cubic VFeCoSn intermetallic (F-43m) by r2SCAN -> average net Bader charge per V atom 0.96 e, average net Bader charge per Fe atom -0.39 e, average net Bader charge per Co atom -0.52 e, average net Bader charge per Sn atom -0.04 e
C7H20ClO2PSi2 (P-1) by r2SCAN+rVV10 -> average electron effective mass 0.79 m₀
trigonal Y₂H₂Br₃Cl (P3m1) by r2SCAN+rVV10 shifted to the HSE06 gap -> direct optical absorption onset E_onset at 1 μm⁻¹ 4.82 eV, theoretical onset–gap separation (E_onset − E_gap) 0.08 eV, direct optical absorption onset E_onset at 10 μm⁻¹ 4.92 eV, optical absorption coefficient for vertical transitions at a wavelength of 589 nm 0.00 per μm, η_max of an ideal 0.5 μm thick solar cell (direct transitions only) 0.0 %
orthorhombic LaPtCuIn₅ intermetallic (Imm2) by r2SCAN -> elastic constant C11 120 GPa, elastic constant C12 56.8 GPa, elastic constant C13 46.4 GPa, elastic constant C22 140 GPa, elastic constant C23 64.5 GPa, elastic constant C33 122 GPa
trigonal sodium cadmium iridium chloride (NaCdIrCl₆) (P-31c) by r2SCAN+rVV10 -> first-neighbor distance r(Ir–Cl) 2.35 Å, first-neighbor distance r(Cd–Cl) 2.62 Å, first-neighbor distance r(Na–Cl) 2.79 Å
hexagonal titanium tantalum gallium carbide (TiTaGaC) (P6₃mc) by r2SCAN -> ω_p 3.71 eV, Fermi velocity v_F (rms) 5.17 ×10⁵ m/s, ρ_0 × λ 19.7 ×10⁻¹⁶ Ω m², lowest free-carrier plasma energy 3.63 eV, maximum plasma frequency 3.86 eV, ρ_0λ along the best axis 16.8 ×10⁻¹⁶ Ω m²
monoclinic Ti₂TeS₆ (C2/m) by r2SCAN+rVV10 -> first-neighbor distance r(Ti–S) 2.39 Å, first-neighbor distance r(Te–S) 2.60 Å
rhombohedral calcium bismuth rhodium oxide (CaBiRh₂O₆) (R3) by r2SCAN -> formation energy from the elements -1.48 eV per atom
tetragonal magnesium cobalt manganese oxide (Mg₁₄CoMnO₁₆) (P4/mmm) by HSE06 -> highest Mn on-site moment magnitude within atom-centered spheres 4.15 μB, highest Co on-site moment magnitude within atom-centered spheres 2.61 μB
orthorhombic V₃RuRh₄ intermetallic (Amm2) by r2SCAN -> mean atomic volume 13.5 Å³/atom
tetragonal LaTaAsO (P4/nmm) by r2SCAN -> formation energy from the elements -2.06 eV per atom
orthorhombic calcium rhodium arsenide (Ca₃RhAs₂) (Pnma) by r2SCAN -> partial DOS of Ca 3d states at E_F per eV and Ca atom 0.13, partial DOS of Rh 4d states at E_F per eV and Rh atom 0.76, partial DOS of As 4s states at E_F per eV and As atom 0.014, partial DOS of As 4p states at E_F per eV and As atom 0.30
monoclinic C₁₁H₇N₅ (Cc) by r2SCAN+rVV10 -> mean atomic volume 10.0 Å³/atom; vs measured: volume 10.52 Å³/atom (180 K, diffraction)
Ag5Al2F12 (C2/m) by r2SCAN -> separation of the two highest valence bands in the VBM spin channel 0.17 eV
trigonal La₂PdAu₃Sn₂ intermetallic (P3m1) by r2SCAN -> optical reflectivity R at 450 nm 43 %, optical reflectivity R at 550 nm 45 %, optical reflectivity R at 633 nm 46 %, optical reflectivity R at 650 nm 47 %
monoclinic bismuth copper ruthenium oxide (Bi₂CuRuO₆) (P2₁/c) by r2SCAN (remark: elastically unstable) -> elastic constant C11 210 GPa, elastic constant C12 75.2 GPa, elastic constant C13 83.6 GPa, elastic constant C22 135 GPa, elastic constant C23 105 GPa, elastic constant C33 234 GPa
rhombohedral potassium chromium oxide (KCrO₂) (R-3m) by r2SCAN+U -> net magnetization 0.00 μB/atom
hexagonal NbRuGa intermetallic (P-62m) by r2SCAN -> unscreened free-carrier plasma energy ħω_p 2.32 eV, lowest bare plasma energy over all polarisations 2.18 eV, lowest-energy plasmon 20.36 eV, percentage of solar radiation absorbed by an opaque slab 43 %, luminous transmittance T_lum for a 10 nm thin film 11 %, spectral width of the hyperbolic regime 0.00 eV
monoclinic Pu₂ONBr (C2/m) by r2SCAN -> formation energy from the elements -2.33 eV per atom
TlPO2F2 (Cmcm) by r2SCAN+rVV10 shifted to the HSE06 gap -> direct optical absorption onset E_onset at 1 μm⁻¹ 5.40 eV, theoretical onset–gap separation (E_onset − E_gap) 0.14 eV, direct optical absorption onset E_onset at 10 μm⁻¹ 5.72 eV, optical absorption coefficient for vertical transitions at a wavelength of 589 nm 0.00 per μm, η_max of an ideal 0.5 μm thick solar cell (direct transitions only) 0.0 %
tetragonal Ba₂Zn₇In intermetallic (P-4m2) by r2SCAN -> In quadrupolar coupling constant C_Q (absolute value) 134 MHz, highest In NQR frequency 22.3 MHz
monoclinic calcium lead tin sulfide (Ca₂PbSnS₄) (P2/m) by r2SCAN -> hull distance 59 meV per atom, cohesive energy of the solid 4.22 eV per atom, mass per unit volume 4.50 g/cc, SOC-corrected formation energy -1.423 eV per atom
rock-salt CrN by r2SCAN -> separation of the two highest valence bands in the VBM spin channel 0.00 eV
monoclinic calcium lanthanum manganese oxide (CaLaMn₂O₆) (P2₁/m) by r2SCAN+U -> La quadrupolar coupling constant C_Q (absolute value) 25.4 MHz, highest La NQR frequency 5.21 MHz
Cm4VO4Se4 (C2/m) by HSE06 -> theoretical band gap 1.84 eV
orthorhombic ordered KBr₀.₇₅Cl₀.₂₅ (Cmmm) by r2SCAN+rVV10 -> occupation n_3p per K atom 6.0, band center ε_3p − E_VBM of occupied K states -11.40 eV, occupation n_4p per Br atom 5.8, band center ε_4p − E_VBM of occupied Br states -0.51 eV, occupation n_3p per Cl atom 5.8, band center ε_3p − E_VBM of occupied Cl states -0.91 eV
Ba2Sr4Sb3O2 (I4/mmm) by r2SCAN+rVV10 -> partial DOS of Ba 5d states at E_F per eV and Ba atom 0.21, partial DOS of Sr 4d states at E_F per eV and Sr atom 0.14, partial DOS of Sb 5s states at E_F per eV and Sb atom 0.003, partial DOS of Sb 5p states at E_F per eV and Sb atom 1.33, partial DOS of O 2p states at E_F per eV and O atom 0.089
trigonal ordered Cs₁.₅Rb₁.₅Bi (P3m1) by HSE06 -> theoretical band gap 0.34 eV
monoclinic cesium bismuth copper telluride (CsBiCuTe₃) (P2₁/m) by r2SCAN+rVV10 -> first-neighbor distance r(Cu–Te) 2.55 Å, first-neighbor distance r(Bi–Te) 3.06 Å, first-neighbor distance r(Cs–Te) 3.82 Å
MgZrSb (P4/nmm) by r2SCAN -> avg. Bader vol. (Mg) 7.2 Å^3, avg. Bader vol. (Zr) 20.2 Å^3, avg. Bader vol. (Sb) 42.0 Å^3
C20H14 (P21) by r2SCAN+rVV10 -> occupation n_2p per C atom 3.1, band center ε_2p − E_VBM of occupied C states -5.52 eV, occupation n_1s per H atom 0.7, band center ε_1s − E_VBM of occupied H states -6.37 eV
rhombohedral Ta₂CTe₂ (R-3m) by r2SCAN+rVV10 -> density of states at the Fermi level 0.21 per eV per atom